Formula & Space group & Case & lab value & Functional & Result \\
\hline
tetragonal Al$_4$Cu$_3$La$_2$Mg & P$\bar{4}$m2, tetragonal & -2.4% isotropic strain within the (100) plane & - & PET-OMat-S (machine-learned potential) & volume per atom 19.5 Å³/atom \\
LiFeO3 & R-3 & - & - & LAK & magnetic moment 0.00 μB per atom \\
hexagonal Al$_3$Ga$_2$Lu$_3$Ni & P$\bar{6}$2m, hexagonal & - & - & vdW-DF-cx & calculated band gap E$_g$ 0.00 eV \\
tetragonal Bi$_2$CuKO$_2$S$_2$ & P$\bar{4}$m2, tetragonal & - & - & rev-vdW-DF2 & electron effective mass m* 0.21 m_0 \\
monoclinic Au$_4$La$_3$Si$_4$Y & C2/m, monoclinic & - & - & HSE06 & density of electronic states g(E) within roughly 0.4 eV on either side of the Fermi level 0.348 states/eV per atom \\
monoclinic CdCu$_2$SeSnTe$_3$ & Cm, monoclinic & uniaxial strain ε = -3% along [100] & - & HSE12s & calculated band gap E$_g$ 0.64 eV \\
monoclinic ClRhTe & C2/m, monoclinic & - & band gap = 0.7 eV (295 K, transmission EELS excitation onset) & r²SCAN+D3(BJ) & calculated band gap E$_g$ 0.89 eV \\
Zn3Ga2Se6 & R3 & - & - & PET-MAD-S 1.6 (machine-learned potential) & incompressibility 44 GPa \\
tetragonal MnRu & P4/mmm, tetragonal & - & - & LDA & magnetic moment 0.00 μB per atom \\
rhombohedral AsSc$_2$Te & R$\bar{3}$m, rhombohedral & uniaxial strain ε = +3% along [11$\bar{2}$0] & - & HSE06 & density of electronic states g(E) within roughly 0.2 eV on either side of the Fermi level 0.393 states/eV per atom; ⟨v$_F$⟩ 5.523 10⁵ m/s; E$_{strain}$ 7.243 meV atom⁻¹; longitudinal stress in uniaxial tension (+) or compression (−) 3.323 GPa \\
BeK2F4 & I-42m & - & - & SCAN & electron effective mass m* 0.63 m_0 \\
MoCo4Ga3 & P4/mmm & - & - & PET-OMat-S (machine-learned potential) & Hill-averaged shear modulus G$_H$ 84.40 GPa; Young's modulus (Voigt–Reuss–Hill average) 220.6 GPa; elastic modulus C$_{11}$ 291.2 GPa; elastic modulus C$_{12}$ 119.1 GPa; elastic modulus C$_{13}$ 164.8 GPa; elastic modulus C$_{33}$ 232.0 GPa \\